Calculations on orthorhombic rubidium tribromoplumbate (RbPbBr₃) (space group Pnma) with DFT (PBE) yield a cell volume per atom of 38.0 Å³ per atom.
Calculations on In2Po2Se (space group Cc) with r²SCAN+rVV10 yield a B0 of 24 GPa.
With r2SCAN meta-GGA, we obtain for rhombohedral AgBe₃AlO₅ (space group R3m) a net magnetization of 0.00 Bohr magnetons per atom.
In experiments on RbAuF4 (I4/mcm), the volume is 18.86 Å³/atom (diffraction). Calculations on tetragonal rubidium tetrafluoroaurate(III) (RbAuF₄) (space group I4/mcm) with HSEsol yield a cell volume per atom of 18.8 Å³ per atom.
With r2SCAN meta-GGA, we obtain for monoclinic wolframite-type cupric tungstate a spin polarisation of the current along its most favourable direction of 0.0 %, a maximum altermagnetic spin splitting of 0.00 eV and an average altermagnetic (AM) splitting of opposite-spin bands of 0.000 eV.
Calculations on orthorhombic AgBaYTe₃ (space group Cmcm) with r²SCAN+rVV10 yield a net magnetization of 0.00 Bohr magnetons per atom.
As measured, ThSiSe (tetragonal, P4/nmm) has a density of 7.96 g/cm³ (directly measured density). With r2SCAN meta-GGA, we obtain for tetragonal ThSiSe (space group I4/mmm) a D_calc of 7.92 g/cm3, a formation energy with respect to competing phases of -22 meV per atom, an E_coh of 5.73 eV/atom and a density of states at the Fermi level of 0.13 per eV per atom.
With r2SCAN meta-GGA, we obtain for tetragonal BHS (space group I4̄) an E_f of -0.31 eV/atom.
Calculations on tetragonal K₂Cu₂ClF₅ (space group P4/mbm) with r²SCAN+rVV10 yield an E_f of -2.22 eV/atom.
Calculations on orthorhombic Rb₂Co₂O₅ (space group Cccm) with r2SCAN meta-GGA yield a cell volume per atom of 20.0 Å³ per atom.
As measured, AgInS2 (R-3m) has a volume of 19.76 Å³/atom (diffraction). Calculations on AgInS2 (space group I-4m2) with DFT (PBE) yield a cell volume per atom of 69.9 Å³ per atom.
With r²SCAN+rVV10, we obtain for SrCl2 (space group P63mc) a net magnetization of 0.00 Bohr magnetons per atom.
Experimentally, HgF2 (Fm-3m) has a cohesive energy of 2.25 eV per atom (heats of formation). Calculations on HgF2 (space group P63/mmc) with r2SCAN meta-GGA yield a D_calc of 10.40 g/cm3, a formation energy with respect to competing phases of 121 meV per atom and an E_coh of 2.23 eV/atom.
Calculations on tetragonal KCo₄S₄ (space group I4/mmm) with r2SCAN meta-GGA (remark: the magnetic order is undecided) yield a net magnetization of 0.00 Bohr magnetons per atom.
Calculations on orthorhombic K₅NaS₃ (space group Amm2) with HSEsol yield an E_f of -1.15 eV/atom.
With HSE06 hybrid DFT, we obtain for cubic Rb₂AgFeCl₆ (space group Fm3̄m) a D_calc of 3.39 g/cm3.